{"compound": "LiLuS2", "space_group": "R-3m", "system": "-1.5% equibiaxial strain in (0001)", "method": "TM", "directionally averaged hole effective mass (harmonic mean) [mₑ]": 0.540, "strain energy per atom [meV/atom]": 4.973, "mean in-plane stress (negative in compression) [GPa]": -2.730}
{"compound": "C2H6N10O2", "space_group": "P-1", "system": "at 4 GPa", "method": "r²SCAN+D3(BJ)", "volume [A^3/atom]": 8, "measured": "C2H6N10O2 (P-1) at ambient pressure: volume = 8.77 Å³/atom (298 K, diffraction)"}